Simulation summary

Within DFT (PBE), Pt7Co6Fe [P4/mmm] ((001) plane strained biaxially by -1%) is found to have an out-of-plane strain normal to (001) of 1.083 %.

Zr3N [R-3c] was studied in DFT (PBEsol), where its incompressibility equals 142 GPa.

8H-zinc(II) sulfide [P63mc] ((10-10) plane strained biaxially by -1%) was studied in DFT (PBE), where its c-axis lattice parameter equals 24.89 Å, its density equals 4.068 g/cm3, its mean nearest-neighbour distance equals 2.343 Å, its shortest bond length from S to its first coordination sphere equals 2.342 Å, its first-shell S bond distance (max.) equals 2.353 Å and its out-of-plane strain normal to (10-10) equals 0.801 %. In the lab, unstrained ZnS (8H, P63mc) shows a = 3.82, c = 24.96 Å. In the lab, unstrained ZnS (wurtzite 2H, P63mc) shows a density of 4.09 g/cm³ (X-ray density).

Within rSCAN, tungsten mononitride [P63mc] is found to have a DOS near E_F (about ±0.2 eV) of 0.676 states/eV per atom and an average Fermi velocity of 4.001 10⁵ m/s.

Within MS2, rock-salt cerium monosulfide is found to have a mean atomic volume of 22.5 Å³/atom. Experiment gives it a volume of 24.11 Å³/atom (diffraction).

Within PBE+D3, AlIn2N3 [I-4m2] is found to have a Debye temperature from elastic constants of 449.2 K.

NbK3O8 [I-42m] ((110) plane strained biaxially by +1%) was studied in DFT (PBEsol), where its mean atomic volume equals 15.1 Å³/atom.

Within DFT (PBE), NiV2 [Fm-3m] is found to have a DOS near E_F (about ±0.2 eV) of 1.926 states/eV per atom, an elastic tensor component C11 of 183.6 GPa, an elastic tensor component C12 of 145.2 GPa and an elastic tensor component C44 of -6.27 GPa.

Sn3CuAu2 [C2/m] was studied in DFT-LDA, where its DOS near E_F (about ±0.4 eV) equals 0.387 states/eV per atom.

Within DFT (PBE), Ru5Si3 [P63/mcm] is found to have a mean atomic volume of 13.4 Å³/atom.

wurtzite SiGe [P63mc] (-2.25% uniaxial strain along [1-100]) was studied in GFN1-xTB (tight binding), where its calculated lowest direct bandgap equals 1.099 eV.

AlGaPSb [Pmm2] ((010) plane strained biaxially by +1%) was studied in PET-OMat-S+D3(BJ) (machine-learned potential) (remark: without LO-TO splitting), where its maximum zone-center phonon frequency (no LO-TO splitting) equals 399 cm⁻¹.

Zn3CdS3Se [Pm] ((001) plane strained biaxially by +1.5%, remaining dimensions unchanged) was studied in HSE06@PBE, where its calculated lowest direct bandgap equals 2.587 eV.

Within DFT (PBEsol), AgPtMnGe [F-43m] is found to have a density of 11.70 g/cm3, a mean nearest-neighbour distance of 2.707 Å, a unit-cell edge length a of 6.253 Å and a mean distance d_avg of the 8 nearest atoms from the Pt site of 2.707 Å.

lanthanum vanadite [Pm-3m] (under 2 GPa pressure) was studied in SCAN, where its DOS near E_F (about ±0.2 eV) equals 0.581 states/eV per atom, its spin polarisation near the Fermi level equals 100 % and its maximum site-projected spin moment equals 1.733 Bohr magnetons. Experiment gives LaVO3 (phase not stated) at ambient pressure an ordered moment of 1.31 μB (for V, 4.2 K).

Sn6Cu5Co [P-3m1] (uniaxially strained by -2% along [1-100]) was studied in r2SCAN+rVV10, where its DOS near E_F (about ±0.4 eV) equals 0.415 states/eV per atom.

ZrHf3N4 [Cmmm] was studied in PET-MAD-S 1.6 (machine-learned potential) (remark: without LO-TO splitting), where its maximum zone-center phonon frequency (no LO-TO splitting) equals 526 cm⁻¹.

Within PET-OMat-S (machine-learned potential), Ge2NPO [Cc] ((001) plane strained biaxially by +2.4%) is found to have a mean atomic volume of 17.8 Å³/atom.

zirconium(IV) chloride [P2/c] (under 4 GPa pressure) was studied in HSE06@PBE, where its calculated energy band gap equals 4.70 eV.

Within DFT (PBE), Ca2SrF6 [I4/mmm] ((001) plane strained biaxially by -1%) is found to have a unit-cell edge length a of 3.934 Å, a c-axis lattice parameter of 17.05 Å, a density of 3.548 g/cm3, a mean nearest-neighbour distance of 2.408 Å, a shortest bond length from F to its first coordination sphere of 2.396 Å and a first-shell F bond distance (max.) of 3.034 Å.

Within SCAN, Ga3AlAs3Sb [P3m1] is found to have a mean atomic volume of 24.3 Å³/atom.

Co2CuAl2 [R-3m] was studied in DFT (PBE), where its calculated energy band gap equals 0.00 eV.

Ti3Mn3InSb [Amm2] (+2.4% biaxial strain in the (001) plane, other dimensions held) was studied in DFT (PBEsol) (remark: doubtful), where its mean nearest-neighbour distance equals 2.540 Å, its shortest bond length from Ti to its first coordination sphere equals 2.414 Å and its first-shell Ti bond distance (max.) equals 3.182 Å.

CdCa5O6 [Cm] was studied in DFT (PBE), where its average electron effective mass equals 0.43 m_e.